Computed values

r2SCAN run on Sr₂Pd₄As₃ [I4̄m2, tetragonal] finished: average volume per atom = 20.9 Å³ per atom
SevenNet-l3i5 (machine-learned potential) run on Zr₅Se₄ [I4/m, tetragonal] finished: average volume per atom = 22.8 Å³ per atom
r2SCAN run on Mn6S4SeTe [Cm] (remark: not the ground state) finished: average volume per atom = 24.5 Å³ per atom
r2SCAN-L run on 3C-SiC [F-43m] finished: average volume per atom = 10.3 Å³ per atom; vs expt.: volume = 10.35 Å³/atom (diffraction)
r2SCAN+rVV10 run on Au₂Cu₃NiGa₂ [Amm2, orthorhombic] finished: average volume per atom = 13.5 Å³ per atom
PBEsol run on Cu₂Si₃ [P3̄m1, trigonal] finished: average volume per atom = 14.4 Å³ per atom
SevenNet-l3i5 (machine-learned potential) run on MgAgZn₂Se₄ [C2, monoclinic] finished: average volume per atom = 25.2 Å³ per atom
r2SCAN+D3(BJ) run on C₄HN₅ [P2₁/c, monoclinic] finished: average volume per atom = 12.3 Å³ per atom; vs expt.: volume = 12.52 Å³/atom (110 K, diffraction)
PBEsol run on V4IrNi3 [R-3m], at 1.5 GPa finished: average volume per atom = 12.2 Å³ per atom
r2SCAN run on ScPb2NbO6 [P4/mmm] finished: average volume per atom = 13.5 Å³ per atom
CHGNet 0.3.0 (machine-learned potential) run on CrB-type scandium monosilicide, under an applied pressure of 8 GPa (remark: doubtful: it relaxed to a cell whose proportions differ from the given one's by over 8%) finished: average volume per atom = 16.5 Å³ per atom
SevenNet-l3i5 (machine-learned potential) run on Ti₃Ir₂NiAl₂Si [Amm2, orthorhombic] finished: average volume per atom = 14.3 Å³ per atom
r2SCAN run on CaYB₂O₆ [R3̄, rhombohedral] finished: average volume per atom = 12.3 Å³ per atom
PET-OMat-S (machine-learned potential) run on GdHfN₂ [R3̄m, rhombohedral] finished: average volume per atom = 13.2 Å³ per atom
rVV10 run on C₇H₇IN₂Se [P1̄, triclinic], under an applied pressure of 2 GPa finished: average volume per atom = 11.4 Å³ per atom
rVV10 run on C₁₈H₁₀Cl₂O₂S₂ [P1̄, triclinic], uniaxial [100] strain of -1.5% finished: average volume per atom = 10.9 Å³ per atom; vs expt.: unstrained C18H10Cl2O2S2 (P-1): volume = 11.20 Å³/atom (130 K, diffraction)
PBEsol run on Re₆CoNi [P6̄m2, hexagonal] finished: average volume per atom = 13.6 Å³ per atom
HSE06 run on La₂YBiTe₂ [Imm2, orthorhombic], uniaxial [001] strain of -1.2% finished: average volume per atom = 32.9 Å³ per atom
PBEsol run on Ta8Hg [I4/mmm] finished: average volume per atom = 17.9 Å³ per atom
HSE06 run on Cd5Zn2Se7 [R3m], +1% biaxial strain in the (0001) plane finished: average volume per atom = 27.6 Å³ per atom
HSE06+D3 run on C20H16Br2 [P-1], at 6 GPa finished: average volume per atom = 8.3 Å³ per atom; vs expt.: C20H16Br2 (P-1) at ambient pressure: volume = 10.60 Å³/atom (133 K, diffraction)
SevenNet-l3i5 (machine-learned potential) run on Ac2SeTeBr2 [P-3m1] finished: average volume per atom = 32.0 Å³ per atom
PBEsol run on PbHgS2 [P4/mmm] finished: average volume per atom = 22.9 Å³ per atom
PET-OMat-S (machine-learned potential) run on RhAgNiAl5 [P3m1], at 6 GPa finished: average volume per atom = 14.8 Å³ per atom